HSEsol gives B1 niobium carbide an elastic stiffness coefficient c33 of 775 GPa, an elastic stiffness coefficient c44 of 199 GPa and an elastic stiffness coefficient c66 of 199 GPa. Experimentally, NbC (Fm-3m) has a C44 of 150 GPa (rock salt, single crystal).
HSE06+D3 predicts that hcp rhenium has a T_D of 428 K. Experimentally, it has a Debye temperature of 430 K (hcp).
LDA predicts that alpha-cesium chloride (space group Pm-3m, no. 221) has a computed minimum direct energy gap of 4.99 eV. In the lab, CsCl (Pm-3m) shows a band gap of 8.3 eV.
RPBE predicts that B2 GdRh has a local spin moment on Gd of 6.97 Bohr magnetons and a local spin moment on Rh of 0.10 Bohr magnetons.
RPA gives tetragonal dimanganese boride (based on the r2SCAN crystal structure) (remark: from α-Mn) a formation energy of -0.3 eV per atom. Measurements on it find a formation enthalpy of -91.6 kJ/mol (tetragonal, 298 K).
PBEsol gives zircon-type ZrSiO₄ a formation energy of -3.2 eV per atom. Measurements on it find a formation enthalpy of -2024 kJ/mol, or -3.496 eV/atom (298 K, NIST-JANAF thermochemical tables).
LC-ωPBE gives CaZn₂P₂ (space group P-3m1, no. 164) (based on the r2SCAN crystal structure) a computed minimum direct energy gap of 6.27 eV.
r2SCANh predicts that hexagonal tungsten carbide has an isotropic modulus of rigidity of 311 GPa, a Young's modulus (isotropic average) of 748 GPa, an isotropic transverse contraction ratio of 0.202, an elastic stiffness coefficient c11 of 767 GPa, an elastic stiffness coefficient c12 of 251 GPa and an elastic stiffness coefficient c13 of 176 GPa. Experimentally, it has a shear modulus of 280 GPa, a Young's modulus of 710 GPa, a Poisson's ratio of 0.23 (α-WC), a C11 of 720 GPa (single crystal, ultrasonic pulse-echo), a C12 of 254 GPa (single crystal) and a C13 of 267 GPa (single crystal).
PBE0 predicts that C49 zirconium disilicide has a mean atomic volume of 17 Å3/atom. Measurements on ZrSi2 (Cmcm) find a volume of 16.71 Å³/atom (diffraction).
BLYP gives BaMnO3 (space group P63mc) a formation energy of -2.4 eV per atom.
r2SCAN+rVV10 gives α-calcium a longitudinal sound speed c_l of 4.39 km/s, a shear wave velocity of 2.41 km/s and a T_D of 219 K. Experiment gives Ca (Fm-3m) a longitudinal speed of sound of 4.39 km/s, a transverse speed of sound of 2210 m/s (fcc (A1), 348 K) and a Debye temperature of 230 K (fcc, low-temperature value).
PBEsol gives MnP-type platinum monogermanide a mean atomic volume of 16 Å3/atom. In experiments on it, the volume is 16.08 Å³/atom (diffraction).
LAK predicts that Ba₅(BO₃)₃F (space group Pnma, no. 62) has a mean atomic volume of 17 Å3/atom. Experimentally, Ba5(BO3)3F (Pnma) has a volume of 16.12 Å³/atom (293 K, diffraction).
r2SCAN+rVV10 predicts that rock-salt NaBr (space group Fm-3m) has an E_coh of 3.11 eV per atom. Experimentally, NaBr (Fm-3m) has a cohesive energy of 581 kJ/mol (heats of formation).
BLYP predicts that brannerite-type magnesium metavanadate (remark: it relaxed far from the starting structure) has a mean atomic volume of 24 Å3/atom. Measurements on MgV2O6 (C2/m) find a volume of 11.28 Å³/atom (diffraction).
vdW-DF2 predicts that ferberite (iron tungstate) (space group P2/c, no. 13) has a local spin moment on Fe of 3.33 Bohr magnetons. Experiment gives FeWO4 (P2/c) an ordered moment of 4.75 μB (for Fe, 30 K, neutron powder diffraction).
r2SCAN, at 300 K with vibrations gives beryl (Be₃Al₂Si₆O₁₈) a mean atomic volume of 12 Å3/atom. When it is measured, the volume is 11.63 Å³/atom (diffraction).
PBE0 predicts that triclinic CuWO4 (space group P-1) has an elastic stiffness coefficient c33 of 186 GPa, an elastic stiffness coefficient c44 of 79.0 GPa and an elastic stiffness coefficient c66 of 72.8 GPa.
DD-r2SCANH with spin-orbit coupling gives In2Te3 (space group Imm2) (on the r2SCAN+rVV10 structure) a computed VBM–CBM gap of 1.0 eV. When In2Te3 (F-43m) is measured, the band gap is 1.04 eV (298 K, indirect).
PBE0 predicts that graphite (C) (space group P63/mmc) (remark: it relaxed far from the starting structure) has a mean atomic volume of 11 Å3/atom. Experiment gives it a volume of 8.82 Å³/atom (diffraction).
PBE0 gives NaCl-type barium sulfide a K_0 of 44 GPa. Experiment gives BaS (Fm-3m) a bulk modulus of 55.1 GPa (diamond-anvil powder XRD).
optB88-vdW predicts that cubic Laves phase ZrFe₂ has a formation energy of -0.3 eV per atom. Experiment gives it a formation enthalpy of -75 kJ/mol.
vdW-DF2 gives rock-salt MgS (space group Fm-3m) (remark: without LO-TO splitting) a highest phonon wavenumber at q = 0 (without LO–TO splitting) of 186 cm⁻¹. In the lab, it shows a highest zone-centre phonon of 240 cm⁻¹ (infrared spectroscopy).
PBE predicts that terbium tetraboride (TbB₄) (space group P4/mbm, no. 127) has a mean atomic volume of 10 Å3/atom. When it is measured, the volume is 10.25 Å³/atom (diffraction).